Q: What does HSE06+D3(BJ) give for zincblende MgSe?
A: The calculated smallest direct gap is 3.653 eV.
When it is measured, the band gap is 4.05 eV (zinc blende, 300 K).

Task: estimate the PBE0 result for InCu7O4 in P2/m.
Answer: calculated smallest direct gap 2.424 eV

Q: What does GW (G0W0 from PBE) give for WMo3S8 in Cm?
A: The calculated smallest direct gap is 1.911 eV.

Task: estimate the PBE result for a two-dimensional crystal of InGaO2.
Answer: calculated smallest direct gap 1.458 eV

Task: estimate the PBE result for InAlSb2 in Pmn21 (-1.5% biaxial strain in the (100) plane).
Answer: calculated smallest direct gap 0.383 eV

Q: What does LDA give for rutile TiO2 in P42/mnm?
A: The calculated smallest direct gap is 1.797 eV.
In experiments on it, the smallest direct gap is 3.2 eV (rutile).

Task: estimate the r2SCAN+D3(BJ) result for Ge3Si3N8 in Cc.
Answer: calculated smallest direct gap 4.166 eV

Q: What does PBE0 give for HfGeO4 in P-4m2?
A: The calculated smallest direct gap is 3.152 eV.

Q: What does HSE06@PBE give for InGa2AlO6 in R3?
A: The calculated smallest direct gap is 4.468 eV.

Q: What does r2SCAN give for LaB2O4Cl in P-1 (at 8 GPa)?
A: The calculated smallest direct gap is 5.716 eV.

Task: estimate the PBE0@PBE result for InAl3P4 in Pm.
Answer: calculated smallest direct gap 3.151 eV

Q: What does PBE give for Hf2Zr3O10 in I4/mmm?
A: The calculated smallest direct gap is 3.491 eV.

Task: estimate the HSE06@PBE result for a two-dimensional crystal of Bi2S3 (+3.6% biaxial strain in its plane).
Answer: calculated smallest direct gap 1.966 eV

Task: estimate the PBEsol result for KMgSb in P4/nmm (on the lattice of KMgBi).
Answer: calculated smallest direct gap 1.198 eV

Q: What does HSE06@PBE give for GeY2S4 in I-4m2 (+2.25% uniaxial strain along [001])?
A: The calculated smallest direct gap is 2.014 eV.

Q: What does HSE06@PBE give for AlGaS3 in R3c?
A: The calculated smallest direct gap is 2.386 eV.

Q: What does PBE0 give for InAs in Pa-3 (remark: doubtful: the k-mesh, or the interpolation on it, may be too coarse)?
A: The calculated smallest direct gap is 0.679 eV.
Experimentally, InAs (sphalerite, F-43m) has a band gap of 0.36 eV (at Γ).

Task: estimate the PBEsol+D3 result for Bi3SbSeTe5 in Cm (remark: doubtful: the gap is so narrow that the bands may be crossed or inverted).
Answer: calculated smallest direct gap 0.127 eV

Task: estimate the GW (G0W0 from PBE) result for Mg3CTe in Pm-3m.
Answer: calculated smallest direct gap 1.210 eV

Q: What does TPSS give for CuPt-type InGaP2?
A: The calculated smallest direct gap is 0.706 eV.
Experiment gives it a band gap of 1.85 eV (CuPt-ordered, 298 K, ordered alloy, smallest gap observed).

Task: estimate the GW (G0W0 from PBE) result for SnSiC2 in P3m1 (on the lattice of PbSiC2).
Answer: calculated smallest direct gap 2.246 eV

Q: What does PBEsol give for HfZrS4 in I-4m2?
A: The calculated smallest direct gap is 0.621 eV.

Task: estimate the PBE0@PBE result for cotunnite SrF2.
Answer: calculated smallest direct gap 9.892 eV

Q: What does r2SCAN+D3(BJ) give for paraelectric SbSI (+1.2% uniaxial strain along [010])?
A: The calculated smallest direct gap is 1.996 eV.
Experimentally, unstrained SbSI (paraelectric, Pnma) has a smallest direct gap of 1.88 eV (along c, 298 K, E parallel to c, absorption edge).

Task: estimate the HSE03 result for InGa2AlP4 in Cm.
Answer: calculated smallest direct gap 1.791 eV

Q: What does PBE give for SiO2 in P6222 (+1.5% uniaxial strain along [1-100])?
A: The calculated smallest direct gap is 5.757 eV.
When unstrained SiO2 (P42/mnm) is measured, the optical gap is 8.75 eV (single crystal, 290 K, optical absorption threshold).

Task: estimate the HSE06@PBE result for Li8HfO6 in R-3 (+0.8% biaxial strain in the (0001) plane).
Answer: calculated smallest direct gap 7.310 eV

Q: What does HSE06 give for Na4MgTe2Cl2 in I4/mmm (-2.25% uniaxial strain along [110], other dimensions held) (remark: doubtful: the step to a band edge, which was taken from another method's bands, may not hold here)?
A: The calculated smallest direct gap is 1.995 eV.

Q: What does HSE06@PBE give for AlSb in F-43m (+3% biaxial strain in the (111) plane, other dimensions held)?
A: The calculated smallest direct gap is 1.533 eV.
In the lab, unstrained AlSb (F-43m) shows a smallest direct gap of 2.3 eV.

Q: What does HSE06 give for a sheet of Zr2SSe3 (on the lattice of Sn2SSe3)?
A: The calculated smallest direct gap is 1.337 eV.

Q: What does PBE0 give for CaSrTi2O6 in Amm2 (-2% biaxial strain in the (001) plane)?
A: The calculated smallest direct gap is 4.828 eV.

Q: What does HSE03 give for MgPbSSe in P3m1?
A: The calculated smallest direct gap is 2.215 eV.